Task: estimate the r2SCAN meta-GGA result for InSbF6 (R-3).
Answer: optical dielectric constant calculated with r2SCAN 2.78

Task: estimate the r2SCAN, with independent particles result for Zr₄ON (I4₁md).
Answer: thin-film extinction coefficient (k) at λ = 365 nm 2.39 and 365 nm refractive index (RI) of the film 2.28

Q: What does r2SCAN meta-GGA give for BaLi₂Si (Pmmn)?
A: The calculated density is 3.01 g cm⁻³, the energy relative to the most stable decomposition products is -19 meV per atom, the cohesive energy (E_coh) is 2.81 eV atom⁻¹ and the DOS at EF is 0.08 per eV per atom.
In the lab, it shows a density of 2.95 g/cm³ (experimental).

Q: What does r2SCAN+rVV10 give for a (213)-oriented Cu₂AgSbS₄ surface (I4̄2m)?
A: The surface energy per unit area is 0.51 J m⁻².

Task: estimate the Boltzmann equation in r2SCAN result for Na8SnO6 (P63cm).
Answer: relative coherence contribution to the lattice thermal conductivity at 300 K (r2SCAN) 16.4 %, lattice thermal conductivity anisotropy ratio κ_max/κ_min at 300 K (BTE, r2SCAN) 1.02, lattice thermal conductivity along the least conductive direction at 300 K (BTE, r2SCAN) 3.11 W/(m·K), mean relative phonon linewidth at 300 K (r2SCAN) 3.8 % and Tr(κL)/3 at 300 K from DFT (r2SCAN) and the Boltzmann transport equation 3.15 W/(m·K)

Q: What does r2SCAN meta-GGA give for Er2Cu2Pb (Cmmm)?
A: The shear modulus is 34 GPa and the elastic modulus is 89 GPa.

Task: estimate the vdW-DF-cx result for Hg3SeS2 (Cc).
Answer: magnetic moment 0.00 μB per atom

Task: estimate the r2SCAN meta-GGA result for rosiaite (lead metaantimonate).
Answer: cell volume per atom 14.7 Å³ per atom
Measurements on it find a volume of 14.49 Å³/atom (diffraction).

Task: estimate the r2SCAN meta-GGA result for TlMg₃Li₆ (P2₁/m).
Answer: calculated density 2.69 g cm⁻³, energy relative to the most stable decomposition products 29 meV per atom, cohesive energy (E_coh) 1.78 eV atom⁻¹ and DOS at EF 0.35 per eV per atom

Task: estimate the HSE06 hybrid DFT result for Pt₂Ho₅Te₂ (Cmce) (remark: 4f moments left out).
Answer: magnetic moment 0.00 μB per atom

Q: What does r2SCAN meta-GGA give for SnNiSc (Pnma)?
A: The cell volume per atom is 18.0 Å³ per atom.
Measurements on SnNiSc (Pnma) find a volume of 18.03 Å³/atom (diffraction).

Q: What does the Bethe-Salpeter equation (on r2SCAN's bands) give for elpasolite cesium sodium scandium chloride?
A: The BSE binding energy of the lowest singlet exciton is 1.912 eV, the E(S1) − E(T1) is 130.5 meV, the first bright exciton's oscillator strength in its most strongly absorbed polarisation is 1.3 per nm³, the total oscillator strength of the first bright excitonic transition is 1.34 per nm³, the energy spacing from the lowest singlet exciton (S1) to the first nondark one is 402 meV and the E(first bright exciton) − E(S1) is 402 meV.